DFT results

monoclinic Sn5S6Se4 in C2/m, no. 12, two-dimensional structure, 2L by HSE06+D3 -> IP 6.76 eV
orthorhombic Cd5S2Se3 in Imm2, no. 44, (100) surface, 4.2 Å thin film by BEEF-vdW -> IP 6.08 eV
rhombohedral TiSrO3 in R-3, no. 148, (11-20) surface, 8.0 Å thin film by r2SCAN+D3(BJ)-ATM+SOC -> IP 6.01 eV; vs observed: TiSrO3 (cubic perovskite, Pm-3m): ionisation energy 7.5 eV ((001) face, photoelectron spectroscopy)
monoclinic AlGaSe3 in C2/m, no. 12, two-dimensional structure, 2L by HSEsol -> IP 6.63 eV
tetragonal ULiN2 in I4_1/amd, no. 141, (001) surface, 16.5 Å thin film by HSE -> IP 3.08 eV
orthorhombic SrHOI in Pnma, no. 62, (010) surface, 8.4 Å thin film by HSE12+SOC -> IP 5.94 eV
Cd2GeSe4 in I-42m, (101) surface, 5.2 Å film by GGA-PBEsol -> IP 5.89 eV
monoclinic Pb2O3 in P2_1/c, no. 14, (001) surface, 3.6 Å thin film by r²SCAN -> IP 5.72 eV
hexagonal NiRbBr3 in P6_3/mmc, no. 194, (11-20) surface, 10.9 Å thin film by HSEsol (remark: not the ground state) -> IP 6.68 eV
tetragonal AuCsC2 in P4/mmm, no. 123, (110) surface, 10.0 Å thin film by HSEsol -> IP 5.15 eV
WSTe, In_W defect (6-fold site) in a sheet, 1 of 12 replaced by HISS (remark: doubtful) -> IP 5.40 eV
CaO2 in Immm, (001) surface, 6.8 Å film by DFT-LDA -> IP 3.92 eV
trigonal GaMnInF6 in P312, no. 149, (11-20) surface, 10.9 Å thin film by r2SCAN+rVV10 -> IP 5.98 eV
GaSe, S_Se defect (site 1 of 3) in a sheet, 1 of 18 replaced by BLYP+D3(BJ) -> IP 5.33 eV
CoAuF6, two-dimensional structure by GGA-PBEsol -> IP 7.89 eV
trigonal SnPbMgS3 in P3m1, no. 156, (11-20) surface, 4.0 Å thin film by GGA-PBEsol -> IP 5.11 eV
CaCl2-type PtO2, (100) surface, 8.9 Å thin film by HISS -> IP 7.98 eV
SnZrHfS6, two-dimensional structure by HSEsol -> IP 7.25 eV
monoclinic V3SrO8 in C2/m, no. 12, (100) surface, 4.3 Å thin film by GGA-PBEsol -> IP 5.63 eV
Cs2TlSb in Imm2, (100) surface, 11.5 Å film by r2SCAN+D3(BJ)-ATM+SOC -> IP 2.10 eV
orthorhombic Sn2MgSb2 in Cmc2_1, no. 36, (110) surface, 9.1 Å thin film by GGA-PBEsol -> IP 4.08 eV
orthorhombic Ag2SeO4 in Fddd, no. 70, (001) surface, 6.3 Å thin film by HISS -> IP 8.61 eV
NaAlSe2 in I-42d, (110) surface, 11.7 Å film by PBEsol+D3 -> IP 5.45 eV
monoclinic GaIn4PSb4 in Cm, no. 8, (010) surface, 8.9 Å thin film by GGA-PBEsol -> IP 4.68 eV